Calculated properties

| Compound | Space group | Case | Theory | Remark | Result | measured |
|---|---|---|---|---|---|---|
| cubic Li<sub>3</sub>MnPt<sub>4</sub>Sn<sub>4</sub> | P-43m, no. 215 | - | r2SCAN+rVV10 | not the ground state | net spin moment 0.3 μ_B/atom | - |
| TiMo3S2Te6 | Pm | - | SOGGA11 | - | near-Fermi-level density of states (DOS, window half-width ≈ 0.4 eV) 0.409 states/eV per atom | - |
| SnSe3 | P21/m | (100) surface, 16.8 Å film | DFT-HSE06 | doubtful: it includes the strain energy of another functional's geometry | surface formation energy 0.1 J m-2 | - |
| tetragonal Hf<sub>4</sub>RhAu | P4/mmm, no. 123 | neutral Hf-site vacancy (VHf) (12-fold site), simulation box of 24 atoms | DFT-PBEsol | - | near-Fermi-level density of states (DOS, window half-width ≈ 0.4 eV) 0.841 states/eV per atom | - |
| CoAuIn3 | P3m1 | (11-20) surface, 4.5 Å film | BEEF-vdW | - | vacuum work function 4.4 eV | - |
| monoclinic TiSi<sub>7</sub>C<sub>8</sub> | Cm, no. 8 | neutral C-site vacancy (VC) (site 1 of 8), simulation box of 32 atoms | DFT (LDA) | - | calculated largest spacing between adjacent energy levels near the Fermi level 0.810 eV; calculated HOMO-LUMO gap 0.000 eV | - |
| monoclinic HfTiSSe<sub>3</sub> | Pm, no. 6 | sheet, 1-layer | N12 | doubtful | vacuum work function 5.2 eV | - |
| tetragonal MgZr<sub>2</sub>In | P4/mmm, no. 123 | Sn substitutional on In (SnIn), substitution level 1/8 | GAM | doubtful: it includes the strain energy of another functional's geometry | substitutional energy -0.5 eV | - |
| orthorhombic HfGa<sub>2</sub> | Cmmm, no. 65 | (100) face, film 5.9 angstroms in thickness | PET-OMat-S (machine-learned potential) | - | surface formation energy 1.4 J m-2 | - |
| Ba4Nb2O9 | P63/m | Ta substituting for Nb, 1 in 4 | GW (G0W0@HSE06) | - | calculated largest spacing between adjacent energy levels near the Fermi level 5.899 eV; calculated HOMO-LUMO gap 5.899 eV | - |
| Ba3In2O4S2 | I4/mmm | (101) surface, 4.2 Å film | DFT-r2SCAN | - | calculated minimum direct band gap 1.434 eV | - |
| tetragonal La<sub>8</sub>Ge<sub>5</sub>As | I-4, no. 82 | neutral La-site vacancy (VLa) (site 1 of 2), simulation box of 28 atoms | r2SCAN+SOC | - | near-Fermi-level density of states (DOS, window half-width ≈ 0.4 eV) 0.505 states/eV per atom | - |
| hexagonal Fe<sub>3</sub>Al<sub>2</sub>Si | P6<sub>3</sub>/mmc, no. 194 | (10-10) face, film 4.1 angstroms in thickness | MACE-MPA-0 (machine-learned potential) | - | surface formation energy 1.8 J m-2 | - |
| α-Ga2O3 | R-3c | (11-20) surface, 7.5 Å film | DFT-r2SCAN | - | IP 7.4 eV | - |
| hexagonal Y<sub>2</sub>CuAs<sub>2</sub> | P6<sub>3</sub>/mmc, no. 194 | (11-20) face, film 8.1 angstroms in thickness | DFT (LDA) | doubtful: it includes the strain energy of another functional's geometry | surface formation energy 1.6 J m-2 | - |
| hafnium disilicide | - | (0001) film, ca. 11 Å thick, outermost hafnium exchanged for zirconium | DFT-HSE06 | - | vacuum work function 3.4 eV | - |
| hexagonal Nb<sub>2</sub>CuAl<sub>3</sub> | P6<sub>3</sub>/mmc, no. 194 | - | DFT-PBEsol | - | near-Fermi-level density of states (DOS, window half-width ≈ 0.4 eV) 0.368 states/eV per atom; shear modulus (VRH average) 113.8 GPa; Hill-averaged Young's modulus 276.1 GPa; C<sub>11</sub> 312.0 GPa; C<sub>12</sub> 70.02 GPa; C<sub>13</sub> 90.49 GPa | - |
| hexagonal Ti<sub>4</sub>AuAsN<sub>2</sub> | P-6m2, no. 187 | - | DFT-PBEsol | - | formation energy from the elements -1.3 eV atom⁻¹ | - |
| monoclinic La<sub>2</sub>YScO<sub>6</sub> | P2<sub>1</sub>/c, no. 14 | (010) face, film 11.8 angstroms in thickness | TASK | - | IP 5.3 eV | - |
| monoclinic Sn<sub>4</sub>GeTe<sub>5</sub> | C2/m, no. 12 | neutral Sn-on-Te antisite (SnTe) (site 2 of 3), 30 atoms per supercell, pure elements as reference | rev-vdW-DF2 | doubtful: it includes the strain energy of another functional's geometry | formation energy 1.2 eV | - |
| monoclinic Al<sub>6</sub>P<sub>3</sub>As<sub>2</sub>Sb | Cm, no. 8 | neutral Al-site vacancy (VAl) (site 1 of 6), 36 atoms per supercell, pure elements as reference | SevenNet-0 (machine-learned potential) | - | formation energy 2.5 eV | - |
| orthorhombic Ba<sub>2</sub>HgAs<sub>2</sub> | Cmc2<sub>1</sub>, no. 36 | - | DFT-PBEsol | - | V/N 31 Å³ per atom | - |
| Cd2Ta2O7 | C2/m | - | DFT-r2SCAN | - | formation energy from the elements -2.4 eV atom⁻¹ | - |
| rhombohedral nickel selenide | R-3m, no. 166 | - | DFT (LDA) | - | V/N 17 Å³ per atom | NiSe (P63/mmc): volume 15.55 Å³/atom (diffraction) |
| tetragonal Mn<sub>2</sub>IrCo<sub>2</sub>NiGa<sub>2</sub> | P-4m2, no. 115 | - | DFT-r2SCAN | - | near-Fermi-level density of states (DOS, window half-width ≈ 0.4 eV) 0.423 states/eV per atom; spin polarization near E<sub>F</sub> 30.29 %; maximum local spin moment 3.426 Bohr magnetons | - |
| Rb2MgCl2I2 | I4/mmm | (100) surface, 12.7 Å film | HISS+SOC | - | calculated electronic band gap 4.4 eV | - |
| orthorhombic In<sub>2</sub>Ga<sub>5</sub>As<sub>2</sub>Sb<sub>5</sub> | Imm2, no. 44 | Se substitutional on As (SeAs), substitution level 1/4 | MACE-MPA-0 (machine-learned potential) | - | substitutional energy -0.2 eV | - |
| rhombohedral molybdenum disulfide | - | Rh substitutional on Mo (RhMo), substitution level 1/16 | HSE06+D3(BJ) | doubtful: it includes the strain energy of another functional's geometry | substitutional energy 4.3 eV | - |
| TiV5W2 | I4/mmm | Zr substituting for Ti, 1 in 4 | DFT-r2SCAN | - | lattice parameter a 6.143 angstrom; unit-cell edge length c 6.117 angstrom; mean dopant–neighbour distance over the 8 closest atoms 2.699 angstrom; relative change in volume per atom 0.961 % | - |
| chalcopyrite zinc germanium arsenide | I-42d, no. 122 | Bi substitutional on Ge (BiGe), substitution level 1/8 | DFT-r2SCAN | - | lattice parameter a 5.718 angstrom; unit-cell edge length c 11.34 angstrom; mean dopant–neighbour distance over the 4 closest atoms 2.747 angstrom; relative change in volume per atom 2.852 % | - |
| cubic RhNiCuZn | F-43m, no. 216 | - | DFT-r2SCAN | - | calculated electronic band gap 0.0 eV | - |
| Y2Pt6Si | R-3m | (0001) surface, 17.3 Å film | AM05 | doubtful: it includes the strain energy of another functional's geometry | surface formation energy 1.1 J m-2 | - |